Task: estimate the DFT-r2SCAN result for InGa$_{3}$S$_{2}$Se$_{4}$ [Cm, monoclinic].
Answer: hole effective mass (harmonic mean over directions) 0.425 mₑ, largest normal-mode wavenumber at the simulation cell's Brillouin-zone center 374.9 cm⁻¹ and energy relative to the composition-weighted average of In$_{2}$SSe$_{2}$ and Ga$_{2}$SSe$_{2}$ in their I41md forms 0.811 meV/atom

Task: estimate the DFT (LDA) result for CaAgYZn [P4mm, tetragonal] (remark: doubtful).
Answer: DOS near E$_{F}$ (about ±0.2 eV) 0.593 states/eV per atom

Q: What does DFT-PBEsol give for CuInSiSe$_{4}$ [I$\bar{4}$, tetragonal]?
A: The hole effective mass (harmonic mean over directions) is 0.311 mₑ, the Voigt–Reuss–Hill shear modulus is 19.72 GPa, the VRH Young's modulus is 50.49 GPa, the elastic tensor component C$_{11}$ is 58.12 GPa and the elastic tensor component C$_{12}$ is 21.11 GPa.

Q: What does DFT-r2SCAN give for Ga$_{2}$BP$_{3}$ [P3m1, trigonal] (under uniaxial strain of +2.4% in the [0001] direction)?
A: The computed direct gap E$_{g}$,dir is 1.240 eV.

Q: What does DFT-r2SCAN give for TaMoVCrC$_{2}$ [P4mm, tetragonal] (under uniaxial strain of +2% in the [110] direction)?
A: The mean atomic volume is 11.6 Å³/atom.

Task: estimate the mTASK result for Li$_{3}$ClI$_{2}$ [Imm2, orthorhombic] (+1.5% equibiaxial strain in (001)).
Answer: computed direct gap E$_{g}$,dir 7.690 eV

Q: What does MACE-MPA-0 (machine-learned potential) give for Ag$_{2}$AuTlTiSe$_{4}$ [P$\bar{4}$2m, tetragonal] (constrained to the Ag$_{2}$AuTlTiS$_{4}$ lattice) (remark: without LO-TO splitting)?
A: The highest phonon wavenumber at q = 0 (without LO–TO splitting) is 283 cm⁻¹.

Task: estimate the AK13 result for ordered Hf$_{0.75}$Ti$_{0.25}$O$_{2}$ [C2/m, monoclinic] (-1.6% equibiaxial strain in (001)).
Answer: computed direct gap E$_{g}$,dir 3.061 eV

Q: What does AM05 give for AgInSO$_{5}$ [C2/c, monoclinic]?
A: The computed direct gap E$_{g}$,dir is 1.796 eV.

Q: What does ωB97X give for BTeF [R3m, rhombohedral]?
A: The computed direct gap E$_{g}$,dir is 7.924 eV.

Task: estimate the DFT-PBEsol result for W₃NbGeSi₇ [P4mm, tetragonal] (remark: without LO-TO splitting).
Answer: highest phonon wavenumber at q = 0 (without LO–TO splitting) 444 cm⁻¹

Task: estimate the vdW-DF2 result for Heusler MnNi$_{2}$Al.
Answer: net spin moment 1.00 μB per atom

Q: What does DFT-PBEsol give for Mo$_{2}$RuAg [P4mm, tetragonal]?
A: The ρλ product along [001] is 16.68 10⁻¹⁶ Ω m².

Task: estimate the mBEEF result for ordered Al$_{0.25}$In$_{0.75}$N [P$\bar{4}$3m, cubic].
Answer: mean atomic volume 14.2 Å³/atom

Q: What does DFT-r2SCAN give for Mg$_{2}$Pd$_{2}$Sn [Immm, orthorhombic]?
A: The mean atomic volume is 18.7 Å³/atom.

Task: estimate the DFT-PBEsol result for NiAl (nickel monoaluminide) [P6/mmm, hexagonal].
Answer: lowest zone-centre optic mode frequency (negative when imaginary) 127.3 cm⁻¹

Q: What does DFT-r2SCAN give for La$_{4}$Pd$_{3}$O$_{8}$ [I4/mmm, tetragonal]?
A: The mean atomic volume is 14.7 Å³/atom.

Q: What does TASK give for Ag$_{2}$HgSiSe$_{4}$ [Pmn2$_{1}$, orthorhombic]?
A: The computed direct gap E$_{g}$,dir is 0.931 eV.

Task: estimate the DFT-PBEsol result for Cu$_{3}$AsSe$_{4}$ [P$\bar{4}$3m, cubic] (pressurized to 1 GPa).
Answer: lowest zone-centre optic mode frequency (negative when imaginary) 57.48 cm⁻¹

Q: What does MACE-MPA-0 (machine-learned potential) give for Ba$_{2}$Sc$_{2}$O$_{5}$ [C2/m, monoclinic]?
A: The ΔE$_{f}$ is -3.23 eV/atom.

Q: What does vdW-DF2 give for Mg3ZnO4 [Pmmm] (+2.4% biaxial strain in the (001) plane)?
A: The E$_{strained}$ − E$_{unstrained}$ is 11.25 meV/atom and the mean in-plane stress σ$_{∥}$ (positive = tensile) is 7.295 GPa.

Task: estimate the MACE-MPA-0 (machine-learned potential) result for VMoNi$_{10}$ [P$\bar{1}$, triclinic].
Answer: mean atomic volume 11.4 Å³/atom

Q: What does DFT-r2SCAN give for KN$_{3}$ (potassium azide) [P4/mmm, tetragonal]?
A: The mean atomic volume is 17.1 Å³/atom.
In the lab, KN3 (I4/mcm) shows a volume of 16.62 Å³/atom (diffraction).

Task: estimate the DFT-r2SCAN result for YSH [P$\bar{6}$m2, hexagonal] (-0.8% equibiaxial strain in (11$\bar{2}$0)).
Answer: unit-cell parameter a 3.725 Å, lattice constant c 3.717 Å, D$_{calc}$ 4.509 g/cm3, mean nearest-neighbor separation 2.377 Å, min. S–1NN distance 2.835 Å and longest S bond length in the first coordination shell 2.853 Å